L21 Ni2MnIn; r2SCAN0; unit-cell edge length a: 6.093 Å [expt.: a = 6.067 Å (L2_1 Heusler, cubic, 293 K, X-ray diffraction)]
Hf3Ge2 (P4/mbm, no. 127); r2SCAN; unit-cell edge length a: 7.118 Å; cell length c: 3.706 Å [expt.: a = 7.06, c = 3.72 Å (U3Si2 type)]
Pb2MnO4 (P-42_1c, no. 114); RPBE; unit-cell edge length a: 13.323 Å; cell length c: 5.258 Å [expt.: a = 12.773, c = 5.142 Å (diffraction)]
monoclinic ZnAs2; PBE; unit-cell edge length a: 9.385 Å; b lattice parameter: 7.786 Å; cell length c: 8.132 Å; lattice parameter β: 102.53 degrees [expt.: a = 9.287, b = 7.691, c = 8.01 Å (X-ray diffraction, on the paper's own axes)]
Mn5Si3-type Zr5Si3; LDA; unit-cell edge length a: 7.883 Å; cell length c: 5.467 Å [expt.: a = 7.87, c = 5.547 Å (Mn5Si3 type)]
CuSO4·5H2O (P-1); PBE; unit-cell edge length a: 5.992 Å; b lattice parameter: 6.065 Å; cell length c: 11.342 Å; angle between the b and c axes: 78.85 degrees; lattice parameter β: 81.97 degrees; γ: 74.30 degrees [expt.: a = 5.968, b = 6.096, c = 10.637 Å (single crystal, 100 K, single-crystal X-ray diffraction, on the paper's own axes)]
pyrochlore Y2Ti2O7; vdW-DF-cx; unit-cell edge length a: 10.070 Å [expt.: a = 10.089 Å (powder X-ray diffraction)]
YAu3 (Pmmn, no. 59); B3LYP; unit-cell edge length a: 5.098 Å; b lattice parameter: 6.509 Å; cell length c: 5.119 Å
tetragonal Na3SbS4 (P-42_1c, no. 114); r2SCAN0; unit-cell edge length a: 7.119 Å; cell length c: 7.327 Å [expt.: a = 7.145, c = 7.277 Å (tetragonal)]
Ca3Cr2Si3O12 (Ia-3d); r2SCAN+D4; unit-cell edge length a: 11.972 Å [expt.: a = 11.999 Å (garnet, 299 K, X-ray diffraction)]
Nd2Zr2O7 (Fd-3m, no. 227); r2SCAN0; unit-cell edge length a: 10.665 Å [expt.: a = 10.661 Å (pyrochlore)]
RbAuCl4 (C2/c); LAK; unit-cell edge length a: 12.287 Å; b lattice parameter: 5.771 Å; cell length c: 9.929 Å; lattice parameter β: 101.08 degrees [expt.: b = 5.902 Å (crystal structure determination, on the paper's own axes)]